r2SCAN meta-GGA run on Ba2Zn4Ga3Si in P-4m2, neutral Ga vacancy (4-fold site), 30-atom cell, from the pure elements finished: defect formation energy = 0.42 eV
DFT (PBEsol) run on RaB2SnO6 in No. 148, substitutional P on the O site, 1 in every 18 substituted (remark: doubtful: the cell isn't fully relaxed) finished: substitutional energy = 6.19 eV
DFT-LDA run on RuCoAl(001) surface in No. 63, 6.4 Å thick (remark: doubtful) finished: work function φ = 4.88 eV
r2SCAN meta-GGA run on InGa3AlN5 in No. 160, neutral Ga vacancy defect (site 1 of 3), cell size N_atoms = 40 finished: total spin moment per cell = 3 μB, maximum atom-resolved spin moment = 0.655 μB
HISS run on Co3Cu in No. 166 finished: magnetization M = 1.35 μ_B/atom
DFT (PBEsol) run on La2VPt3Si4 in No. 115, substitutional Zn on the Si site (site 2 of 3), 1 in every 16 substituted finished: substitutional energy = 0.83 eV
r2SCAN meta-GGA run on Y3RhAl3Sn2(10-10) surface in No. 189, 12.4 Å thick finished: density of states within about 0.2 eV of the Fermi energy = 0.428 states/eV per atom
rVV10 run on α-zirconium diiodide, isolated sheet, 4-layer-thick film (remark: doubtful: the gap is so narrow that the bands may be inverted) finished: hole effective mass m_h* harmonically averaged over directions = 0.795 m_0
BEEF-vdW run on Cd8S3Se5 in No. 156, neutral S vacancy defect (site 3 of 3), 48-atom supercell, referenced to the pure elements (remark: doubtful: it includes the strain energy of another functional's geometry) finished: defect formation energy = 2.28 eV
HSE06 hybrid DFT run on CdHg7S4Se4 in Pm, neutral Hg vacancy (site 3 of 7), 32-atom cell finished: theoretical widest band gap in the vicinity of the Fermi level = 0.473 eV, theoretical energy gap between occupied and unoccupied states = 0.000 eV
r²SCAN+D3(BJ)-ATM+SOC run on ScGa2N3 in Cmc21, (110) surface, 9.7 Å film (remark: doubtful: it includes the strain energy of another functional's geometry) finished: γ_surf = 1.75 J m⁻²
M06-2X run on copper metasilicate in No. 51 (remark: not the ground state; doubtful) finished: theoretical widest band gap in the vicinity of the Fermi level = 8.149 eV [observed: CuSiO3 (dehydrated dioptase, R-3): band gap 3.52 eV (powder, 300 K, UV-VIS reflectance)]